[GGA-PBEsol] ScAg2In (Fm-3m) (remark: without LO-TO splitting): maximum zone-center phonon frequency (no LO-TO splitting) = 201 cm⁻¹
[GGA-PBEsol] B2AlAs3 (I-4m2) (remark: without LO-TO splitting): maximum zone-center phonon frequency (no LO-TO splitting) = 648 cm⁻¹
[GGA-PBEsol] rock-salt scandium phosphide: intrinsic resistivity at 300 K = 12 μΩ cm
[GGA-PBEsol] HAlO2 (Pmn2_1): incompressibility = 180 GPa [measured: bulk modulus = 152 GPa (powder, static compression)]